Ge3S2Se3Te (P3m1) | rVV10 | enthalpy of formation -0.12 eV atom⁻¹
BaGeF6 (Fm-3m) | SCAN+rVV10 | calculated direct gap E_g,dir 7.159 eV
Zr6Cr3Ir2Pt intermetallic (Cmmm) | BLYP | magnetic moment per atom 0.19 μB per atom
AuB3 (P-6m2) | DFT-r2SCAN | density of electronic states g(E) within roughly 0.2 eV on either side of the Fermi level 0.043 states/eV per atom | Drude plasma energy ħω_p averaged over directions 3.469 eV | free-carrier plasma energy in the ab plane 3.340 eV | bare c-axis plasma frequency ω_p,c 3.713 eV | mean ρ_0 × λ over crystal directions 40.82 10⁻¹⁶ Ω m² | (ρλ)_ab 44.47 10⁻¹⁶ Ω m²
Rh7Co intermetallic (Fm-3m) | HISS (remark: not the ground state) | lowest zone-center optical phonon frequency (negative if imaginary) 129.2 1/cm
Ta2MnFeRu4 intermetallic (I4/mmm) | WC | magnetic moment per atom 0.93 μB per atom
magnesium aluminum hafnium oxide (MgAl2HfO6) (R3) | DFT-HSE06 | enthalpy of formation -3.16 eV atom⁻¹
magnesium silicide (Mg2Si) (P63/mmc) | LDA (VWN)+SOC | calculated bandgap energy 0.00 eV [experiment: Mg2Si (Fm-3m): band gap 0.77 eV (extrapolated to 0 K)]
Mn4Pt3Ni intermetallic (P4/mmm), in the Mn4Co3Ni lattice | HISS | magnetic moment per atom 2.40 μB per atom
V4CrFe3 intermetallic (C2) | MACE-MPA-0 (machine-learned potential) | V/N 12.2 Å³/atom
MnW3V8 (P-4m2) | AM05 | magnetic moment per atom 0.16 μB per atom
Hf4PtPd intermetallic (P4/mmm), uniaxial [001] strain of +2.4% | rev-vdW-DF2 (remark: doubtful) | energy relative to the unstrained structure 2.888 meV atom⁻¹
yttrium copper phosphide (YCuP) (P-62m) | DFT-PBEsol | lowest zone-center optical phonon frequency (negative if imaginary) -76.93 1/cm
NbRu5Si4 (P4/mmm) | r2SCAN+SOC (remark: doubtful) | density of electronic states g(E) within roughly 0.2 eV on either side of the Fermi level 0.318 states/eV per atom
MgCd4S2Se3 (R3m) | TM | enthalpy of formation -0.70 eV atom⁻¹
Ga2Al4P3As3 (P-4m2) | SOGGA | hole effective mass (harmonic mean over directions) 0.256 m_e